Zn3As2 (Pn-3m) (at 1.5 GPa) was studied in LAK, where its calculated electronic band gap equals 0.00 eV. As measured, Zn3As2 (I41/acd) at ambient pressure has a band gap of 1.0 eV. Cu₂GeO₄Pb (P3̄m1) was studied in PBEsol, where its calculated electronic band gap equals 0.00 eV. O3-sodium chromite (R3̄m) was studied in PBEsol (remark: not the ground state), where its calculated electronic band gap equals 1.17 eV. B₂CaO₆Pt (R3̄) was studied in PW91, where its calculated electronic band gap equals 2.16 eV. Ag3CuI4 (P-43m) (+1.6% biaxial strain in the (110) plane) was studied in HSE03, where its calculated electronic band gap equals 2.18 eV. HO₂Y (Pnma) was studied in PBE, where its calculated electronic band gap equals 4.79 eV. rock-salt tin monotelluride (Fm3̄m) was studied in AM05, where its calculated electronic band gap equals 0.00 eV. Experiment gives it a band gap of 0.18 eV (NaCl type, at L). Within PBEsol, a sheet of Mo2SSe3 is found to have a calculated electronic band gap of 1.60 eV. moschelite (mercury(I) iodide) was studied in GW (G0W0@PBE), where its calculated electronic band gap equals 2.36 eV. In the lab, it shows a band gap of 2.37 eV (at 300 K, by optical absorption, on a single crystal). Within PBEsol, ordered AlAs₀.₁₂₅P₀.₃₇₅Sb₀.₅ (R3m) (uniaxial strain ε = +2% along [112̄0]) is found to have a calculated electronic band gap of 0.21 eV. MgSnO2 (P4/nmm) was studied in r²SCAN+rVV10, where its calculated electronic band gap equals 2.34 eV. cuprite (dicopper oxide) was studied in PBE+U, where its calculated electronic band gap equals 0.72 eV. Experiment gives it a band gap of 2.1 eV (cuprite). Within RPBE, KS₂Y (R3̄m) is found to have a calculated electronic band gap of 2.53 eV. As measured, KS2Y (R-3m) has a band gap of 4.01 eV (doped, band edge in photoluminescence excitation). Ge₂N₄Sn (P2₁/m) (-1.5% equibiaxial strain in (100), other strain components zero) was studied in PBE0@PBE, where its calculated electronic band gap equals 3.50 eV. Within PBEsol, N₂TaW (Imm2) (strained +6.75% in shear between [100] and [001]) is found to have a calculated electronic band gap of 0.00 eV. ordered Mg₀.₅Cd₀.₅SnO₃ (Pmn2₁) was studied in PBEsol, where its calculated electronic band gap equals 1.56 eV. Within GW (G0W0@PBEsol), β-lithium antimonide is found to have a calculated electronic band gap of 1.33 eV. Experimentally, it has a band gap of 1.25 eV (β). HfO₈SiZr₂ (C222) was studied in r²SCAN, where its calculated electronic band gap equals 3.91 eV. AgAl₂Co (P4/mmm) (-3.6% equibiaxial strain in (001), other strain components zero) was studied in PBE, where its calculated electronic band gap equals 0.00 eV. Within revPBE, Bi₆NaY (P4/mmm) (biaxial ε∥ = -3%, (001) plane) is found to have a calculated electronic band gap of 0.00 eV. Within PBEsol, Ca₃In₂P₄ (Pnnm) is found to have a calculated electronic band gap of 0.70 eV. Fe6SnGe2Si3 (P3m1) was studied in revPBE, where its calculated electronic band gap equals 0.00 eV. Within HSE06@PBE, LaNaO₆Sn₂ (I4̄2m) (biaxial ε∥ = +2%, (110) plane) is found to have a calculated electronic band gap of 3.28 eV. ordered In₁.₅Al₀.₅O₃ (R3) was studied in HSE06@PBE, where its calculated electronic band gap equals 3.05 eV. Within PBEsol, AgAlLi₄Sn₂ (C2/m) is found to have a calculated electronic band gap of 0.00 eV. ferroelectric LN (R3c) (uniaxial strain ε = -3% along [11̄00]) was studied in r²SCAN, where its calculated electronic band gap equals 3.97 eV. Measurements on LiNbO3 (R3c) find an optical gap of 3.95 eV (taking the gap as indirect, at an unstated temperature, by optical absorption, on a near-stoichiometric single crystal). O₉Pb₃Ti₂Zr (Pmm2) was studied in HSE06, where its calculated electronic band gap equals 3.37 eV. Within r²SCAN, K₂MoS₆Ti (P4/mmm) (external pressure of 6 GPa) is found to have a calculated electronic band gap of 0.00 eV. Within TPSS, CoIrPAs (Pmm2) is found to have a calculated electronic band gap of 0.00 eV. Within r²SCAN+rVV10, ordered BeI₁.₂₅Br₀.₇₅ (P1) (external pressure of 1.5 GPa) is found to have a calculated electronic band gap of 4.39 eV. Within PBEsol, Si₂TiW (Pmm2) (biaxial ε∥ = +2%, (001) plane) is found to have a calculated electronic band gap of 0.00 eV. CoRuSi₂V₂ (R3̄m) (biaxial ε∥ = -0.5%, (0001) plane) was studied in PBEsol, where its calculated electronic band gap equals 0.00 eV.